| Compound | Symmetry | observed | Theory | Mean atomic volume [Å3/atom] |
|---|---|---|---|---|
| MoO3 | R3c | MoO3 (Pnma): volume 12.68 Å³/atom (293 K, diffraction) | r2SCAN+rVV10 | 12.8 |